When monoclinic ordered MoS₁.₅Te₀.₅ in Cm is calculated with rev-vdW-DF2, the reciprocal of the direction-averaged inverse hole effective mass is 0.958 mₑ. We ran PW91 on a (110)-oriented surface of tetragonal Li₂CaSi in P4/mmm (7.5 Å thick film) (remark: doubtful: it includes the strain energy of another functional's geometry) and found that its surface formation energy is 0.3 J/m². We ran rVV10 on Fe_Mo in orthorhombic ordered W₀.₅Mo₀.₅S₀.₅Se₁.₅ in Pmn2₁ (1-in-4 replacement) and found that its total magnetic moment per cell is 2 Bohr magnetons and its maximum site-projected spin moment is 2.004 Bohr magnetons. When CdZn3O4 in P3m1 is calculated with HSE06+D3(BJ), the computed widest band gap in the vicinity of the Fermi level is 1.649 eV and the computed occupied-unoccupied gap is 1.649 eV. In the lab, CdZn3O4 (alloy, P63mc) shows a band gap of 2.46 eV (film, near-band-edge luminescence). When a (001)-oriented surface of monoclinic Sn₄Ge₃ in C2/m (6.1 Å thick film) is calculated with optB88-vdW, the density of states within about 0.2 eV of the Fermi energy is 0.369 states/eV per atom. When monoclinic ordered In₀.₃₇₅Ga₀.₂₅Al₀.₃₇₅N in Cm is calculated with DFT-PBEsol, the volume is 12 Å³/atom. When a (110)-oriented surface of orthorhombic YAlSi in Cmcm (11.2 Å thick film) is calculated with DFT-PBE, the average nearest-neighbor distance ⟨dNN⟩ is 2.722 Å, the separation of the film's two opposite outermost atomic planes is 10.47 Å and the shortest nearest-neighbor distance is 2.606 Å. When a (100)-oriented surface of tetragonal CaFe₂P₂ in I4/mmm (5.7 Å thick film) is calculated with DFT (LDA), the total magnetic moment per atom is 0.1 μB/atom. When low quartz (SiO₂) is calculated with DFT-PBEsol, the volume is 13 Å³/atom. Experimentally, it has a volume of 12.56 Å³/atom (diffraction). When In substituting for Si in willemite-II Si3N4 in I-43d (1 in 12) is calculated with RPBE (remark: doubtful: the cells may be in different spin or electronic states, so their differences needn't come from the stated change), the computed widest band gap in the vicinity of the Fermi level is 3.660 eV. When undoped Si3N4 (amorphous) is measured, the band gap is 5.0 eV (298 K). When V_Ti× (site 1 of 2) in orthorhombic ordered Zr₀.₂₅Ti₀.₇₅O₂ in C222 (36-atom supercell, elemental reference states) is calculated with optB88-vdW (remark: doubtful: it includes the strain energy of another functional's geometry), the E_form is 14.3 eV. When the (0001) surface of β-Sn3N4 in P63/m (5.2 Å film) is calculated with DFT-PBEsol, the surface formation energy is 1.7 J/m².